crystal & space group & system & functional & remark & result & observed \\
\hline
CS₂ & No. 60 & at 2 GPa & HSE06+BSE & - & binding energy of the lowest direct exciton 1.546 eV & - \\
Si2HCl5 & P21/c & at 0.5 GPa & HSEsol & - & calculated smallest direct gap 5.901 eV; hole mass (harmonic mean over directions) 2.561 m_e & - \\
Cu₂BaNb₂O₇ & No. 139 & - & r2SCAN meta-GGA & - & density of states within about 0.4 eV of the Fermi level 0.587 states/eV per atom & - \\
MoRuGe & P-6m2 & - & r2SCAN+rVV10 & - & volume 14.5 Å³/atom & - \\
Sn₃Si₅C₆Ge₂ & No. 156 & - & r2SCAN-L & doubtful: it includes the strain energy of another functional's geometry & energy of formation 0.35 eV/atom & - \\
Ni8Zn & I4/mmm & -2% uniaxial strain along [110] & HSE06 hybrid DFT & - & calculated band gap 0.00 eV & - \\
Mg2ZnBN3 & P63/mmc & - & B1WC & - & calculated smallest direct gap 2.059 eV & - \\
ZrSiC2 & P3m1 & - & PET-OMat-S (machine-learned potential) & without LO-TO splitting & top optical phonon 823 cm-1 & - \\
Pt₂NiAl₃ & No. 115 & - & PBEsol+DMFT & - & largest lasting moment of a d shell in the paramagnet 0.162 μB; largest instantaneous moment of a d shell 1.039 μB; mass enhancement of the quasiparticles 1.311 & - \\
Sb₂InSn & No. 123 & -3% biaxial strain in the (001) plane & r2SCAN meta-GGA & - & mean in-plane stress, positive in tension -5.564 GPa & - \\
CsKZn₂As₂ & No. 164 & - & HSE06 hybrid DFT & - & calculated band gap 1.04 eV & - \\
Sr3RuO6 & C2/m & -1% uniaxial strain along [100] & r2SCAN meta-GGA & - & volume 14.6 Å³/atom & - \\
W₅Mo₃ & No. 123 & - & HSE06 hybrid DFT & - & shear modulus (Hill average) 161.5 GPa; Young's modulus (Hill average) 414.3 GPa; elastic constant C11 580.6 GPa; elastic constant C12 185.1 GPa; elastic constant C13 188.4 GPa; elastic constant C33 575.4 GPa & - \\
In₆N₃As₂Sb & No. 8 & - & GGA-PBEsol & - & density of states within about 0.4 eV of the Fermi level 0.111 states/eV per atom & - \\
CdHg2Zn2Se5 & R3m & - & DFT-LDA & - & volume 25.9 Å³/atom & - \\
Sn₂VSSe₅ & No. 156 & - & MS2 & - & net moment 0.12 μB/atom & - \\
C₂H₆O₆ & No. 14 & - & r2SCAN+D3(BJ)-ATM & - & energy of formation -1.09 eV/atom & formation enthalpy -1426 kJ/mol (298 K, combustion calorimetry) \\
ilmenite CdSnO3 & R-3 & +2.4% uniaxial strain along [1-100], other dimensions held & HSE06 hybrid DFT & doubtful & hole mass (harmonic mean over directions) 2.525 m_e & - \\
Y4Ag3Cd & P4/mmm & - & GGA-PBEsol & - & calculated band gap 0.00 eV & - \\
Au2N4TeSe & P-1 & P-1 order with 100% unlike pairs & DFT-LDA & doubtful: it includes the strain energy of another functional's geometry & energy relative to the P1 order 1.647 meV/atom & - \\
Ti₂WSn & No. 63 & - & MACE-MPA-0 (machine-learned potential) & - & shear modulus (Hill average) 66.50 GPa; Young's modulus (Hill average) 176.1 GPa; Poisson's ratio (Hill average) 0.324; longitudinal speed of sound in a polycrystal 5.114 km/s; transverse speed of sound in a polycrystal 2.609 km/s; elastic Debye temperature 339.0 K & - \\
HfZrSnTe₆ & No. 156 & - & HSE06 hybrid DFT & - & density of states within about 0.2 eV of the Fermi level 0.118 states/eV per atom & - \\
MgIn₂Se₂Te₂ & No. 5 & - & OFR2 & - & calculated smallest direct gap 1.296 eV & - \\
Fe₅CoRh₂ & No. 139 & -2.25% biaxial strain in the (001) plane, other dimensions held & GGA-PBEsol & - & density of states within about 0.2 eV of the Fermi level 0.775 states/eV per atom; spin polarisation near the Fermi level -45.55 %; largest spin moment on one atom 2.805 μB; energy relative to the unstrained cell 19.81 meV/atom; mean in-plane stress, positive in tension -11.56 GPa & - \\
Sr₂ZnAg₄Ga₃ & No. 115 & - & GGA-PBEsol & - & density of states within about 0.2 eV of the Fermi level 0.524 states/eV per atom & - \\
Ge₄SeS₃ & No. 6 & Pm order with 33% unlike pairs & rev-vdW-DF2 & doubtful: the gap is so narrow that the bands may be crossed or inverted & calculated band gap 0.12 eV & - \\
Ba₃BiO & No. 221 & +2% biaxial strain in the (111) plane, other dimensions held & r2SCAN meta-GGA & - & mean distance to the nearest neighbour 2.982 Å; shortest distance from O to its first shell of neighbours 2.758 Å; longest distance from O to its first shell of neighbours 2.758 Å & - \\
chalcopyrite CuAlTe₂ & - & -1.5% biaxial strain in the (001) plane & HSE06 hybrid DFT & - & lattice constant a 5.980 Å; lattice constant c 12.21 Å; density 5.260 g/cm³; mean distance to the nearest neighbour 2.599 Å; shortest distance from Al to its first shell of neighbours 2.625 Å; longest distance from Al to its first shell of neighbours 2.625 Å & unstrained CuAlTe2 (chalcopyrite, I-42d): a = 5.976, c = 11.8 Å (298 K), density 5.5 g/cm³ \\
C10H14FeN4O12 & P-1 & at 8 GPa & HSE06 hybrid DFT & - & largest spin moment on one atom 3.588 μB & - \\
UAg₂Si₂ & No. 129 & - & GGA-PBEsol & - & density 9.349 g/cm³; mean distance to the nearest neighbour 2.595 Å; mean distance from the Ag site to its first shell of neighbours 2.508 Å & - \\
SrO₆Br₂ & No. 15 & - & GGA-PBEsol & - & transverse speed of sound in a polycrystal 2.128 km/s; elastic Debye temperature 278.5 K & - \\
MnHg3Se4 & P-43m & -0.5% biaxial strain in the (111) plane & MACE-MPA-0 (machine-learned potential) & - & volume 29.5 Å³/atom & - \\